First-principles data

formula & symmetry & case & functional & remark & theoretical bandgap energy [eV] & experimental value \\
\hline
K2Li2TiTe4 & C222 & - & HSE06 hybrid DFT & - & 1.91 & - \\
VGe2 & I4/mmm & - & TASK & - & 0.00 & - \\
CuAu-I-type PtMn & - & +1.6% strain along the [001] axis, no transverse cell relaxation & HSE06 hybrid DFT & - & 0.00 & unstrained PtMn (P4/mmm): band gap = 0 eV (metallic, no gap) \\
Al4P3As & P-4m2 & +1.6% uniaxial strain along [100], other dimensions held & MN12-SX & - & 2.13 & - \\
Ga3Al2Sb5 & I-4m2 & - & HSE06 hybrid DFT & - & 1.12 & Al0.4Ga0.6Sb (alloy, F-43m): band gap = 1.16 eV (300 K, cast ingot, p-type 8.6e17 to 2.8e18 cm-3, optical) \\
NiS & Fm-3m & - & HISS & - & 0.00 & NiS (hexagonal NiAs-type, low-temperature phase, P63/mmc): band gap = 0.15 eV (single crystal, optical reflectivity) \\
ZrSn$_{2}$S$_{4}$Se$_{2}$ & P3m1 & P = 1 GPa & r2SCAN+D3(BJ) & - & 0.86 & - \\
MgCu$_{2}$GeTe$_{4}$ & I-42m & in the MgCu$_{2}$SiTe$_{4}$ lattice & r2SCAN meta-GGA & - & 0.37 & - \\
Ti$_{2}$N$_{2}$O & Cmc2$_{1}$ & - & GAM & - & 2.03 & - \\
B$_{4}$AsP$_{3}$ & P-43m & - & DD-PBE0 & - & 1.75 & - \\
half-Heusler TiIrAs & F-43m & +0.5% biaxial strain in the (001) plane & PBE0 & - & 2.18 & - \\
Ti$_{2}$BN & Cmcm & - & r2SCAN meta-GGA & - & 0.00 & - \\
TiMoC & P31m & - & HSE06 hybrid DFT & - & 0.00 & - \\
ZnPb3S3Se & R3m & on the lattice of SnPb3S3Se & HSE06 hybrid DFT & doubtful: a control may not isolate what it is meant to, or may not be quite as described & 1.19 & - \\
FeMnNi & I4mm & in the FePdNi lattice & DFT-LDA & - & 0.00 & - \\
ordered Rb$_{0.5}$K$_{1.5}$ZnAsH & Pm & - & DFT (PBEsol) & - & 1.62 & - \\
Li$_{2}$PtGa & F-43m & - & DFT-LDA & - & 0.00 & - \\
SrTiPt$_{2}$Ga & I-4m2 & (001) biaxial strain, ε = -0.5% & LAK & - & 0.00 & - \\
ordered Zn$_{0.25}$Hg$_{0.75}$S$_{0.5}$Se$_{0.5}$ & C2 & - & HSE06 hybrid DFT & - & 0.64 & - \\
LiSnN & P6$_{3}$mc & - & r2SCANh & - & 1.62 & - \\
ordered Mg$_{0.5}$Zn$_{0.5}$S$_{0.75}$Se$_{0.25}$ & P3m1 & - & HSE06 hybrid DFT & - & 3.27 & - \\
LiZrIrSi & F-43m & - & DD-PBE0 & - & 1.76 & - \\
Ga$_{2}$GeTe$_{4}$ & C2/m & in the Sc$_{2}$GeTe$_{4}$ lattice & HSE06 hybrid DFT & - & 0.00 & - \\
Pt$_{2}$B & Pnnm & - & AM05 & - & 0.00 & - \\
Cs2KMoBrF5 & I4mm & - & HSE06 hybrid DFT & - & 3.77 & - \\
MoOBr$_{2}$I$_{2}$ & C2/m & - & MS-PBEl & - & 0.00 & - \\
rutile MgF2 & P42/mnm & - & DFT (PBEsol) & - & 6.89 & band gap = 12.4 eV (reflectance) \\
Ti$_{5}$W$_{3}$ & Cmmm & - & MS-PBEl & - & 0.00 & - \\
AlB2-type CaSi$_{2}$ & - & P = 10 GPa & DFT (PBEsol) & - & 0.00 & CaSi2 (Cc type, tetragonal) at ambient pressure: band gap = 0 eV (a metal, no gap) \\
ZrAuPdAl & F-43m & - & DFT (PBEsol) & - & 0.00 & - \\
MgZnSi & F-43m & in the MgZnGa lattice & HSE06 hybrid DFT & - & 0.00 & - \\
ordered CdS$_{0.25}$Se$_{0.25}$Te$_{0.5}$ & P3m1 & - & HSE06 hybrid DFT & - & 0.99 & - \\